Computed values

Compound & Symmetry & System & experiment & Theory & Remark & Average volume per atom [A^3/atom] \\
\hline
CuPt-ordered AlGaAs2 & R3m & - & - & GFN1-xTB (tight binding) & - & 23 \\
Nd2O3 & No. 164 & - & Nd2O3 (P321): volume 15.35 Å³/atom (diffraction) & MACE-MPA-0 (machine-learned potential) & - & 16 \\
Sc2SbS & No. 166 & - & - & PET-OMat-S (machine-learned potential) & - & 21 \\
MoTeSeF & No. 10 & 1 + 1 superlattice & - & PBEsol & doubtful: the cells may differ in a second way, such as a distortion that only some of them made, so their differences needn't come from the stated change & 18 \\
ZrCuSi & No. 62 & - & - & PBEsol & - & 15 \\
Sc4Zn2SeS & No. 12 & 2 + 2 superlattice & - & PET-MAD-S 1.6 (machine-learned potential) & - & 19 \\
SnTe2 & No. 186 & - & - & MACE-MPA-0 (machine-learned potential) & - & 31 \\
TaPt2Ni & I4/mmm & - & - & r2SCAN+rVV10 & - & 14 \\